TaGe [F-43m, No. 216]; DFT-PBEsol; volume: 24.3 Å³ per atom
In3YN4 [R-3m, No. 166]; MACE-MPA-0 (machine-learned potential); volume: 13.5 Å³ per atom
CuCoGeSi [Pm, No. 6], -0.8% uniaxial strain along [010]; MACE-MPA-0 (machine-learned potential); volume: 13.2 Å³ per atom
PbSi4C3Ge2 [R3m, No. 160]; rev-vdW-DF2; volume: 15.3 Å³ per atom
Mo2Zr4CN [P-3m1, No. 164]; DFT-PBE; volume: 16.2 Å³ per atom
NaCl-type SnSe; DFT-PBE; volume: 28.6 Å³ per atom [measured: volume 27.27 Å³/atom (diffraction)]
HfGeTe4 [Cmc21, No. 36]; rev-vdW-DF2; volume: 30.3 Å³ per atom [measured: volume 29.03 Å³/atom (290 K, diffraction)]
Mn3NiLi2O8 [R3m, No. 160]; MACE-MPA-0 (machine-learned potential); volume: 10.3 Å³ per atom
GeSi3O8 [P321, No. 150], +2% biaxial strain in the (0001) plane; MACE-MPA-0+D3(BJ) (machine-learned potential); volume: 16.8 Å³ per atom
CdS [P63mc, No. 186], +1% biaxial strain in the (10-10) plane; SevenNet-l3i5 (machine-learned potential); volume: 26.4 Å³ per atom [measured: unstrained CdS (F-43m): volume 24.81 Å³/atom (diffraction)]
PbHgNa2Li4 [P4/mmm, No. 123], +0.8% biaxial strain in the (001) plane; DFT-PBEsol; volume: 20.9 Å³ per atom
SnGe [I-4m2, No. 119], -1% biaxial strain in the (110) plane; PET-OMAD-S (machine-learned potential); volume: 22.3 Å³ per atom
B2 AlNi, at 1.5 GPa; BLYP; volume: 12.5 Å³ per atom [measured: AlNi (Pm-3m) at ambient pressure: volume 11.96 Å³/atom (diffraction)]
CuSi4 [Ccce, No. 68]; PET-OMAD-S (machine-learned potential); volume: 14.3 Å³ per atom
fergusonite NbYO4 [C2/c, No. 15], -1.6% uniaxial strain along [100]; MACE-MPA-0+D3(BJ) (machine-learned potential); volume: 12.5 Å³ per atom [measured: unstrained NbYO4 (C2/c): volume 12.22 Å³/atom (diffraction)]
ZnCdS2 [Cm, No. 8]; DFT-PBEsol; volume: 21.9 Å³ per atom
WSnO5 [I4mm, No. 107]; PET-OMAD-S (machine-learned potential); volume: 18.6 Å³ per atom
rutile SnO2 [P42/mnm, No. 136]; DFT-PBE; volume: 12.6 Å³ per atom [measured: volume 11.91 Å³/atom (diffraction)]
AlGaN2 [P3m1, No. 156], -2.4% biaxial strain in the (0001) plane; DFT-PBE; volume: 10.8 Å³ per atom
LuLaO3 [P3m1, No. 156], -1.6% biaxial strain in the (0001) plane; DFT-PBEsol; volume: 13.9 Å³ per atom
Pb2Si3C3Sn2 [R3m, No. 160], at 4 GPa; PET-OMat-S (machine-learned potential); volume: 17.7 Å³ per atom
Sn3SSe4Te [P3m1]; PBE+D3(BJ); volume: 25.9 Å³ per atom
HfAl2CaO6 [Imm2, No. 44]; PET-OMat-S (machine-learned potential); volume: 10.2 Å³ per atom
PtHfZrSe6 [R3, No. 146]; rev-vdW-DF2; volume: 24.0 Å³ per atom